Experimentally, NaSb (P21/c) has a volume of 29.80 Å³/atom (diffraction). According to DFT-PBE, NaSb [P21/c, monoclinic] has a volume per atom of 30.4 Å3/atom.
At the EAM (force field) level, Cu4Pt [Immm, orthorhombic] (+1.6% biaxial strain in the (001) plane) (remark: doubtful: it relaxed to a cell whose proportions differ from the given one's by over 8%) shows a volume per atom of 12.1 Å3/atom.